| formula | space group | system | method | remark | result | experimental value |
|---|---|---|---|---|---|---|
| ordered Cd0.6Zn0.4S0.6Se0.4 | Cm, No. 8 | - | Stillinger-Weber (force field) | - | bulk modulus 64 GPa | - |
| Cr2Mo4CN5 | P3m1, No. 156 | (0001) in-plane biaxial strain of -2.4% | DFT (PBEsol) | - | lattice constant a 2.727 Å; lattice constant c 16.65 Å; density 8.826 g/cm³; mean distance to the nearest neighbour 2.083 Å; shortest distance from Cr to its first shell of neighbours 2.000 Å; longest distance from Cr to its first shell of neighbours 2.029 Å | - |
| Ta4N5 | I4/m, No. 87 | - | DFT (PBEsol) | - | density of states within about 0.2 eV of the Fermi level 0.171 states/eV per atom | - |
| AlGa6P3As4 | R3m, No. 160 | +1.5% uniaxial deformation along [11-20] | DFT (PBEsol) | - | hole mass (harmonic mean over directions) 0.155 m_e; energy relative to the unstrained cell 1.699 meV/atom; uniaxial stress, positive in tension 1.750 GPa | - |
| RuSrO3 | Pnma, No. 62 | -2% uniaxial deformation along [001] | SevenNet-l3i5 (machine-learned potential) | - | volume 12.5 Å³ per atom | unstrained RuSrO3 (Pnma): volume 12.08 Å³/atom (diffraction) |
| AlSi2TaO8 | I-4m2 | - | HSE06 hybrid DFT | - | calculated smallest direct gap 5.919 eV | - |
| Ti3NbO8 | Immm, No. 71 | (001) in-plane biaxial strain of -1% | GFN1-xTB (tight binding) | - | volume 9.3 Å³ per atom | - |
| Sn2Mn4K | I4/mcm, No. 140 | - | DFT (PBE) | - | formation energy 0.21 eV per atom | - |
| InB5N3As3 | Cm, No. 8 | - | GFN1-xTB (tight binding) | - | density of states within about 0.4 eV of the Fermi level 0.215 states/eV per atom; shear modulus (Hill average) 55.55 GPa; Young's modulus (Hill average) 145.3 GPa | - |
| WGeSi | Cmcm, No. 63 | +2% biaxial strain parallel to (010), zero out-of-plane strain | RPBE | doubtful | density of states within about 0.2 eV of the Fermi level 0.169 states/eV per atom | - |
| ordered Sn0.5Ge0.5 | Imm2, No. 44 | (010) in-plane biaxial strain of -1% | DFT-LDA | - | calculated band gap 0.00 eV | - |
| AlNiLi2O4 | C2/m, No. 12 | (001) in-plane biaxial strain of +0.75% | SevenNet-l3i5 (machine-learned potential) | - | energy relative to the unstrained cell 0.657 meV/atom; mean in-plane stress, positive in tension 1.644 GPa | - |
| SnGe2O6 | C222, No. 21 | - | r2SCAN meta-GGA | doubtful: it includes the strain energy of another functional's geometry | formation energy -1.58 eV per atom | - |
| pre-perovskite PbTiO3 | I4/m | - | SevenNet-l3i5 (machine-learned potential) | - | formation energy -2.32 eV per atom | PbTiO3 (distorted CaTiO3 type, P4mm): formation enthalpy -286.5 kcal/mol (298 K) |
| Nb3Ti2CN4 | Immm, No. 71 | (010) in-plane biaxial strain of +2.4% | PET-OMAD-S (machine-learned potential) | - | energy relative to the unstrained cell 21.72 meV/atom; mean in-plane stress, positive in tension 13.37 GPa | - |
| Ga4NP3 | P-4m2, No. 115 | - | r2SCAN meta-GGA | - | hole mass (harmonic mean over directions) 0.231 m_e | - |
| ordered Ga0.5Sc0.5N | P-4m2, No. 115 | - | DFT-LDA | doubtful: it includes the strain energy of another functional's geometry | formation energy -1.26 eV per atom | - |
| ordered Ca3Si0.5Ge0.5O | Imm2, No. 44 | - | SevenNet-l3i5 (machine-learned potential) | - | formation energy -1.52 eV per atom | - |
| Si2SbAsTe5 | P3m1, No. 156 | P3m1 configuration, 10% heteroatomic pairs | r2SCAN meta-GGA | doubtful: it includes the strain energy of another functional's geometry | energy relative to the P3m1 order with 20% unlike pairs 12.03 meV/atom | - |
| AuCrSe2 | P-3m1 | - | r2SCAN meta-GGA | - | density of states within about 0.2 eV of the Fermi level 0.214 states/eV per atom; mean Fermi velocity 4.106 10⁵ m/s; spin polarisation near the Fermi level 39.54 %; largest spin moment on one atom 3.313 μB | - |
| AlAs | F-43m | on the lattice of AlP | PW91 | - | calculated smallest direct gap 2.808 eV | unstrained AlAs (F-43m): smallest direct gap 3.1 eV |
| HfTiSiGe | Pmm2 | at 2 GPa | SCAN | - | calculated band gap 0.00 eV | - |
| ScYSi2O7 | C2, No. 5 | (001) in-plane biaxial strain of +0.75% | DFT (PBE) | - | electron effective mass 2.13 electron masses | - |
| Bi2CuLiS6 | R3, No. 146 | - | DFT (PBEsol) | - | calculated band gap 0.00 eV | - |
| MgCsF3 | Pm-3m, No. 221 | - | DFT (PBE) | - | static dielectric constant 8.3 | - |
| IrNi5Cu2Al8 | Cmmm | +2.4% uniaxial strain along [100] | DFT (PBEsol) | - | lattice constant a 5.967 Å; lattice constant b 8.125 Å; lattice constant c 8.116 Å; density 6.993 g/cm³; mean distance to the nearest neighbour 2.500 Å; shortest distance from Ni to its first shell of neighbours 2.463 Å | - |
| AlCo | P2_13, No. 198 | (111) in-plane biaxial strain of +2.4% | PET-OMat-S (machine-learned potential) | - | energy relative to the unstrained cell 10.14 meV/atom; mean in-plane stress, positive in tension 5.405 GPa | - |
| ordered MgSn0.5Ge0.5O3 | R3, No. 146 | - | DFT (PBE) | - | electron effective mass 0.27 electron masses | - |
| ordered CsCdCl1.5I1.5 | P-4m2, No. 115 | - | HSE06@PBE | - | calculated smallest direct gap 1.658 eV | - |
| TaScO4 | P-4m2, No. 115 | - | SCAN | - | calculated smallest direct gap 3.405 eV | - |
| Sn2N2S | P6_3/mmc, No. 194 | - | PET-OMAD-S (machine-learned potential) | doubtful: the cell is unstable against strain in DFT | elastic constant C11 165.2 GPa; elastic constant C12 169.0 GPa; elastic constant C13 100.7 GPa; elastic constant C33 169.5 GPa; elastic constant C44 -16.44 GPa | - |
| NbTa5 | P2/m, No. 10 | (001) in-plane biaxial strain of +1.5% | DFT (PBE) | - | calculated band gap 0.00 eV | - |